Calculated properties

1. KSc12Hf6C8N7Cl6 (space group P31m): DFT-r2SCAN net moment 0.00 μB per atom
2. Pb19Ti6RuO14I36 (space group P3): DFT-r2SCAN density 5.49 g/cm³, energy above competing phases 51 meV/atom, cohesive energy 3.62 eV/atom
3. Zr2CuBi3 (space group P-4m2): r²SCAN+rVV10 (remark: the magnetic order is undecided) net moment 0.04 μB per atom
4. Ag3InSb2S6 (space group R3): r²SCAN+rVV10 density 4.78 g/cm³, energy above competing phases 60 meV/atom, cohesive energy 3.32 eV/atom
5. AuTaWO6 (space group C2221): r²SCAN+U energy of formation -2.18 eV per atom
6. Fe2AlB2 (space group I41/amd): DFT-r2SCAN largest atomic moment 1.57 μB, magnetisation 0.77 T, size of the spin polarisation at Fermi level 100 %, lead of parallel spins over the best other order 69 meV per magnetic atom [experiment: Fe2AlB2 (orthorhombic Fe2AlB2 type, Cmmm): ordered moment = 1.4 μB (for Fe, neutron powder diffraction); FeAl0.5B (alloy, Cmmm): saturation moment per atom = 0.488 μB (5 K, SQUID saturation magnetization)]
7. MgIn5 (space group I4/mcm): r²SCAN+rVV10 shear modulus 6 GPa, Young's modulus 16 GPa
8. PtSiSb (space group Pbca), (112) facet: DFT-r2SCAN surface energy 1.24 J/m²
9. TiSbTe (space group P4/nmm), (100) surface: DFT-r2SCAN surface energy 0.29 J/m²
10. Sc2C (discandium carbide) (space group Fd-3m): DFT-r2SCAN shear modulus 56 GPa, Young's modulus 140 GPa
11. KBa4Hf5N10 (space group P4/n): DFT-r2SCAN (remark: the magnetic order is undecided) net moment 0.03 μB per atom
12. YSc7V7O28(NO4) (space group Fmm2): DFT-HSE06 energy of formation -2.81 eV per atom